Simulation summary

PET-OMAD-S (machine-learned potential) gives Li2Mg3As2S (space group P4/mmm) (remark: without LO-TO splitting) a top zone-centre optical mode of 407 cm-1. PET-OMat-S (machine-learned potential) predicts that WMo2N3 (space group P63/mmc) (remark: without LO-TO splitting) has a top zone-centre optical mode of 567 cm-1. SevenNet-l3i5 (machine-learned potential) predicts that AuCu<sub>5</sub>Sn<sub>6</sub> (space group C2/m, no. 12) (remark: without LO-TO splitting) has a top zone-centre optical mode of 201 cm-1. rigid-ion Morse (force field) gives Zn2SnGeO6 (space group R3) (remark: without LO-TO splitting) a top zone-centre optical mode of 842 cm-1. GGA-PBEsol gives cubic perovskite PbSnO<sub>3</sub> (space group Pm-3m, no. 221) (remark: without LO-TO splitting) a top zone-centre optical mode of 677 cm-1. LDA gives CdCl2 (space group R-3m) (+1.5% uniaxial strain along [1-100]) (remark: without LO-TO splitting) a top zone-centre optical mode of 237 cm-1. GGA-PBEsol predicts that monoclinic NaOH (remark: without LO-TO splitting) has a top zone-centre optical mode of 3673 cm-1. PET-MAD-S 1.6 (machine-learned potential) predicts that ZrN (space group P6<sub>3</sub>/mmc, no. 194) (remark: without LO-TO splitting) has a top zone-centre optical mode of 630 cm-1. r²SCAN predicts that Ga<sub>5</sub>AlN<sub>6</sub> (space group P3m1, no. 156) (-3.6% biaxial strain in the (10-10) plane) (remark: without LO-TO splitting) has a top zone-centre optical mode of 845 cm-1. GGA-PBEsol predicts that Al<sub>2</sub>PSb (space group R3m, no. 160) (remark: without LO-TO splitting) has a top zone-centre optical mode of 414 cm-1. optB88-vdW predicts that 1T-NbSe<sub>2</sub> (remark: without LO-TO splitting) has a top zone-centre optical mode of 293 cm-1. PET-MAD-S 1.6 (machine-learned potential) predicts that LiAlTaP3 (space group Ama2) (remark: without LO-TO splitting) has a top zone-centre optical mode of 423 cm-1. MACE-MPA-0+D3(BJ) (machine-learned potential) predicts that ScLu<sub>2</sub>AlO<sub>6</sub> (space group P-6m2, no. 187) (remark: without LO-TO splitting) has a top zone-centre optical mode of 806 cm-1. GFN1-xTB (tight binding) predicts that SnGeSi<sub>6</sub> (space group R3m, no. 160) (+1.2% biaxial strain in the (0001) plane) (remark: without LO-TO splitting) has a top zone-centre optical mode of 446 cm-1. GGA-PBE gives a two-dimensional structure of PtSe<sub>2</sub> (on the lattice of PtS2) (remark: without LO-TO splitting) a top zone-centre optical mode of 233 cm-1. PET-OMAD-S (machine-learned potential) gives LiPbI3 (space group Pm-3m) (remark: without LO-TO splitting) a top zone-centre optical mode of 84 cm-1. GGA-PBEsol gives In<sub>3</sub>Ag<sub>5</sub>Se<sub>4</sub> (space group Cm, no. 8) (remark: without LO-TO splitting) a top zone-centre optical mode of 235 cm-1. PET-OMat-S (machine-learned potential) predicts that TiNbAl<sub>2</sub> (space group Pmmm, no. 47) (remark: without LO-TO splitting) has a top zone-centre optical mode of 310 cm-1. GGA-PBEsol gives Zn<sub>2</sub>SSe (space group R3m, no. 160) (remark: without LO-TO splitting) a top zone-centre optical mode of 301 cm-1. GGA-PBE gives Pt<sub>5</sub>InAl (space group P4/mmm, no. 123) (remark: without LO-TO splitting) a top zone-centre optical mode of 359 cm-1. GFN1-xTB (tight binding) predicts that W<sub>2</sub>S<sub>3</sub>Se (space group Pmm2, no. 25) (-1% uniaxial strain along [001]) (remark: without LO-TO splitting) has a top zone-centre optical mode of 446 cm-1. PET-OMat-S (machine-learned potential) predicts that Al4SbAs3 (space group P3m1) (remark: without LO-TO splitting) has a top zone-centre optical mode of 360 cm-1. LDA predicts that GaAl<sub>3</sub>N<sub>4</sub> (space group P-43m, no. 215) (+5.4% shear strain between [001] and [110]) (remark: without LO-TO splitting) has a top zone-centre optical mode of 730 cm-1. PET-OMAD-S (machine-learned potential) predicts that Cd<sub>3</sub>PAs (space group Pmm2, no. 25) (remark: without LO-TO splitting) has a top zone-centre optical mode of 236 cm-1. GGA-PBE predicts that tetragonal BaHf<sub>2</sub>O<sub>6</sub>Sr (space group P4/mmm) (+1.6% equibiaxial strain in (110)) (remark: without LO-TO splitting) has a top zone-centre optical mode of 697 cm-1. MACE-MPA-0 (machine-learned potential) gives K<sub>2</sub>HgSnBr<sub>6</sub> (space group P4/mmm, no. 123) (remark: without LO-TO splitting) a top zone-centre optical mode of 132 cm-1. SevenNet-0+D3(BJ) (machine-learned potential) predicts that Sc<sub>2</sub>F<sub>3</sub>Br<sub>3</sub> (space group R3, no. 146) (remark: without LO-TO splitting) has a top zone-centre optical mode of 407 cm-1. vdW-DF-cx gives wurtzite GaN (space group P63mc) (+1.5% uniaxial strain along [11-20], other dimensions held) (remark: without LO-TO splitting) a top zone-centre optical mode of 650 cm-1. When unstrained GaN (P63mc) is measured, the highest zone-centre phonon is 692 cm⁻¹ (300 K, inelastic x-ray scattering). MACE-MPA-0 (machine-learned potential) gives Y<sub>3</sub>InN<sub>4</sub> (space group R-3m, no. 166) (remark: without LO-TO splitting) a top zone-centre optical mode of 522 cm-1. r²SCAN predicts that 8H-ZnS (remark: without LO-TO splitting) has a top zone-centre optical mode of 342 cm-1. Experiment gives ZnS (F-43m) a highest zone-centre phonon of 277 cm⁻¹ (Raman scattering at room temperature). PET-OMat-S (machine-learned potential) gives TiTa<sub>2</sub>W<sub>2</sub>C<sub>5</sub> (space group Imm2, no. 44) (remark: without LO-TO splitting) a top zone-centre optical mode of 653 cm-1. GGA-PBE predicts that a two-dimensional structure of C (-1.2% biaxial strain in its plane) (remark: without LO-TO splitting) has a top zone-centre optical mode of 1635 cm-1.